r2SCAN+rVV10 gives Na$_2$CuAs [Cmcm, no. 63] a bulk elastic modulus of 36 GPa.

r2SCAN+U predicts that Cu2Ti5O11 [P-1] has a modulus of rigidity (G) of 36 GPa and a modulus of elasticity in tension of 95 GPa.

r2SCAN+rVV10 gives the neutral Cu vacancy in AgCuWTe$_4$ [I222, no. 23] a M$_{tot}$(with vacancy) − M$_{tot}$(pristine) of 0.00 μ_B.

r2SCAN+U+rVV10 gives MgMo$_3$F$_{20}$ [P$\bar{3}$, no. 147] a theoretical density of 3.74 g cm⁻³ and an energy relative to competing phases of 46 meV/atom.

r²SCAN gives Ca$_4$NiAu$_7$ [P1, no. 1] a calculated E$_g$ of 0.00 eV.

r2SCAN+rVV10 predicts that magnesium indium sulfide [Pnma, no. 62] has a theoretical density of 4.09 g cm⁻³, an energy relative to competing phases of 28 meV/atom and a cohesion energy of 3.79 eV atom⁻¹. As measured, MgIn2S4 (spinel, Fd-3m) has a density of 4.132 g/cm³ (X-ray density).

r²SCAN gives Ni$_6$ZnGa$_3$ [P2$_1$/m, no. 11] a net magnetic moment μ of 0.00 μ_B/atom.

r²SCAN predicts that Zr$_7$N$_9$ [C2/m, no. 12] has a net magnetic moment μ of 0.00 μ_B/atom.

r2SCANh predicts that Ga16RhSn6SbO40 [P1] has a ΔH$_f$ of -1.88 eV atom⁻¹.

r2SCAN, from the Fermi surface predicts that C15 yttrium dialuminide has a mean plasma frequency of 3.70 eV.

HSE06 gives neodymium oxide [P$\bar{3}$m1, no. 164] a V/N of 15.4 A^3/atom. Measurements on Nd2O3 (P321) find a volume of 15.35 Å³/atom (diffraction).

DD-r2SCANH with spin-orbit coupling predicts that Ba$_3$PbSe$_4$ [Pm$\bar{3}$m, no. 221] has a calculated E$_g$ of 1.27 eV.

r²SCAN predicts that beta-indium iodate has a V/N of 15.3 A^3/atom. In the lab, it shows a volume of 14.97 Å³/atom (293 K, diffraction).

r²SCAN gives the (001) surface of Rb3GdMgHfO6 [C2] a surface energy γ of 0.50 J/m2.

r2SCAN+rVV10 gives In$_3$SbSe$_3$ [Pm, no. 6] a ΔH$_f$ of -0.49 eV atom⁻¹.

r²SCAN gives the Ir$_3$In$_6$Te(100) surface [Fmm2, no. 42] a surface energy γ of 1.00 J/m2.

r²SCAN gives the (01-11) surface of Ca2Y2CuAu3Si4 [P-3m1] a surface energy γ of 1.07 J/m2.

r²SCAN gives praseodymium tungsten nitride (PrWN3) [R3c, rhombohedral] a ΔH$_f$ of -1.14 eV atom⁻¹.

HSE06, as a correction to r2SCAN gives the Hg$_2$InGa$_2$AlS$_8$(10$\bar{1}$) surface [C2, no. 5] an ionization energy (HSE06) of 7.54 eV and an EA (HSE06) of 4.92 eV.

r²SCAN predicts that CaGaAlSiN$_4$ [P3$_1$, no. 144] has a net magnetic moment μ of 0.00 μ_B/atom.

r²SCAN predicts that Ti5Hg3B4CN [P3m1] (no spin) has a ΔH$_f$ of -0.93 eV atom⁻¹.

r2SCAN+rVV10 gives SnNbS$_3$ [P$\bar{1}$, no. 2] a V/N of 22.3 A^3/atom.

r²SCAN gives CsU$_2$Pt$_4$ [Immm, no. 71] a largest site-resolved magnetic moment of 2.11 μ_B, a saturation magnetic polarisation J$_s$ of 0.00 T, an absolute DOS spin polarization at E$_F$ of 0.00 % and an energy of the lowest non-ferromagnetic order relative to the ferromagnetic state of -39.7 meV per magnetic atom.

r²SCAN gives Ca3Gd9Al13Si7O44N4 [C2] a modulus of rigidity (G) of 110 GPa and a modulus of elasticity in tension of 274 GPa.

r²SCAN predicts that Ti5TaC2N4 [Cmmm] has a bulk elastic modulus of 297 GPa.

PBEsol against the same mixture relaxed again predicts that V$_{48}$Ga$_{15}$BC$_{16}$ [Pmm2, no. 25] (compare: mixture) has a PBEsol energy relative to the mixture of competing phases of 2 meV/atom.

HSE06 gives SnF$_3$ [R$\bar{3}$, no. 148] a calculated E$_g$ (direct) of 4.74 eV and a calculated band gap including spin-orbit coupling of 4.47 eV.

RPBE predicts that the (012) surface of Ir2Ga2Sn [Pcca] (slab: large) has a DFT-RPBE adsorption energy E$_{ads}$ of H of -0.16 eV.

HSE06 predicts that LiLa$_2$TaO$_6$ [P2$_1$/c, no. 14] has a V/N of 12.9 A^3/atom.

r²SCAN predicts that the (12-34) surface of RuIr2Zn9 [P-3m1] (remark: perhaps lowered by a distortion) has a surface energy γ of 1.22 J/m2.

r²SCAN gives Y$_2$Mg$_7$Sn [P4/mmm, no. 123] a ΔH$_f$ of -0.14 eV atom⁻¹.

r²SCAN predicts that the Cu$_{12}$Si(321) surface [Im$\bar{3}$, no. 204] has a workfunction of 4.59 eV.